DFT results

- L12 Au3Pt, (1 1 1) surface plane, 4.7 Å thin film: EAM (force field) surface energy 0.5 J/m2
- layered hexagonal AlN (space group P6_3/mmc), (11-20) surface plane, 8.3 Å thin film: HSE06 hybrid DFT calculated lowest direct bandgap 3.077 eV; vs experiment: AlN (F-43m): smallest direct gap 5.93 eV (film, spectroscopic ellipsometry)
- VTiTe4 (space group P2/m): PBE+D3(BJ) lattice parameter a 6.334 Å, unit cell dimension b 3.645 Å, unit-cell parameter c 6.340 Å, D_calc 6.912 g/cm3, mean distance to the closest neighbouring atom 2.708 Å, conventional unit cell angle β 90.22 deg
- PtZrGe (space group F-43m), (1 1 0) surface plane, 8.7 Å thin film: GGA-PBEsol VBM depth below vacuum 4.0 eV
- TaKRb2O8 (space group I-42m), neutral Rb vacancy, 24-atom supercell: GGA-PBEsol calculated largest gap near EF 3.314 eV, calculated E_gap (HOMO-LUMO) 0.000 eV
- Al3As2Sb (space group Imm2), Sn substitutional on Sb, substitution level 1/5: AM05 (remark: doubtful) total magnetic moment per cell 0.480 μB, maximum spin magnetic moment on a single atom 0.109 μB
- Mo2CSi (space group Pmn2_1), (1 0 0) surface plane, 6.0 Å thin film: GGA-PBEsol work function φ 4.5 eV
- hexagonal La2O3 (space group P-3m1), neutral La vacancy, 30-atom cell, La-rich: GGA-PBE (remark: doubtful: it includes the strain energy of another functional's geometry) energy of formation 12.3 eV
- GeSi3 (space group C2), (100) surface, 6.7 Å film, hydrogen-capped: r2SCAN meta-GGA calculated energy band gap 0.9 eV
- RuHfPb2O6 (space group P4/mmm): GGA-PBE D_calc 9.750 g/cm3, mean distance to the closest neighbouring atom 2.182 Å, lattice parameter a 5.748 Å, unit-cell parameter c 4.072 Å, mean interatomic distance between lead and its 12 nearest neighbouring atoms 2.876 Å
- TiSSe (space group P3m1), two-dimensional crystal, 4-layer-thick film: PBE+D3(BJ) mean distance to the closest neighbouring atom 2.451 Å, thickness between the outermost atoms 20.32 Å, average interlayer spacing 5.772 Å
- Hf2SrBaO6 (space group Cmmm): GGA-PBE lattice parameter a 8.288 Å, unit cell dimension b 8.326 Å, unit-cell parameter c 4.176 Å, D_calc 7.813 g/cm3, mean distance to the closest neighbouring atom 2.228 Å, mean interatomic distance between hafnium and its 6 nearest neighbouring atoms 2.088 Å
- Ir9Ce2La (space group R3m): GGA-PBEsol ΔE_mix vs. R-3m LaIr3 and R-3m CeIr3 6.987 meV/atom
- MnVO4 (space group Cmmm): GGA-PBEsol (remark: without LO-TO splitting) highest Γ-point phonon frequency 706 1/cm
- AlP (space group Imm2), Te substitutional on P, +0.8% biaxial strain in the (110) plane, 1/16 doping: PET-OMat-S (machine-learned potential) ΔE_sub 0.8 eV
- α-PbO (space group P4/nmm), sheet, 2 layers: WC VBM depth below vacuum 4.1 eV